crystal & symmetry & case & theory & remark & result & measured \\
\hline
Eu$_{2}$H$_{3}$Cl & P$\bar{3}$m1 & - & M06-SX & - & largest spin moment on one atom 6.786 μB & - \\
Ag$_{3}$K$_{2}$CsC$_{6}$ & C2/m & - & EV93 & doubtful & mean electron mass 0.58 m_e & - \\
Zn$_{3}$Mg$_{4}$O$_{7}$ & R3m & -4.5% (11$\bar{2}$0) biaxial strain & rigid-ion Morse (force field) & - & energy relative to the unstrained cell 46.57 meV/atom; mean in-plane stress, positive in tension -18.92 GPa & - \\
ordered Sn$_{0.5}$Si$_{2.5}$C & Pmm2 & +5.4% shear deformation between [010] and [100] & HSE06 hybrid DFT & - & density of states within about 0.2 eV of the Fermi level 0.211 states/eV per atom & - \\
PtAg$_{2}$F$_{6}$ & P$\bar{3}$m1 & constrained to the K$_{2}$PtF$_{6}$ lattice & HSE06@PBE & - & computed band gap 3.93 eV & - \\
ordered Zn$_{2}$SnS$_{1.5}$Se$_{1.5}$ & Cm & - & DFT (PBEsol) & - & energy of formation -0.50 eV/atom & - \\
Bi$_{3}$IrMn & Cmmm & - & DFT-LDA & - & density of states within about 0.2 eV of the Fermi level 0.462 states/eV per atom; spin polarisation near the Fermi level 12.67 %; largest spin moment on one atom 4.119 μB & - \\
ordered HgSe$_{0.75}$S$_{0.25}$ & P$\bar{4}$3m & - & DFT (PBEsol) & - & computed band gap 0.00 eV & - \\
NdSH & P4/nmm & - & HSE06+SOC & - & net moment 0.98 μB/atom & - \\
Ba2Cu2Cd2Te5 & P1 & - & HSE06 hybrid DFT & doubtful: it includes the strain energy of another functional's geometry & energy relative to the C2/m order 41.11 meV/atom & - \\
AlZr$_{2}$O & P6$_{3}$/mmc & constrained to the Ti$_{2}$AlO lattice & MACE-MPA-0 (machine-learned potential) & - & shear modulus (Hill average) 49.39 GPa; Young's modulus (Hill average) 140.4 GPa; elastic constant C11 288.6 GPa; elastic constant C12 267.7 GPa; elastic constant C13 328.5 GPa; elastic constant C33 543.4 GPa & - \\
cubic perovskite NbBaO$_{3}$ & Pm$\bar{3}$m & -1% (110) biaxial strain & DFT (PBEsol) & - & volume 13.3 Å³/atom & unstrained NbBaO3 (Pm-3m): volume 13.18 Å³/atom (diffraction) \\
In$_{2}$Cu$_{2}$NiAuZr$_{2}$ & P$\bar{4}$m2 & - & HSE06 hybrid DFT & - & density of states within about 0.2 eV of the Fermi level 0.193 states/eV per atom & - \\
InAg$_{6}$Ni$_{3}$Sb & Cm & [010] axis strained uniaxially by -0.5% & DFT (PBEsol) & - & volume 15.7 Å³/atom & - \\
SrPd2AsP3 & Imm2 & +1.6% biaxial strain in the (010) plane, other dimensions held & r2SCAN+SOC & - & density of states within about 0.2 eV of the Fermi level 0.189 states/eV per atom; energy relative to the unstrained cell 6.774 meV/atom; mean in-plane stress, positive in tension 3.192 GPa & - \\
ordered Sr$_{0.75}$Ca$_{0.25}$O$_{3}$ & C2 & - & r2SCAN meta-GGA & - & lattice constant a 13.36 Å; lattice constant b 5.923 Å; lattice constant c 6.317 Å; density 3.723 g/cm³; mean distance to the nearest neighbour 1.713 Å; β of the conventional cell 117.9 ° & - \\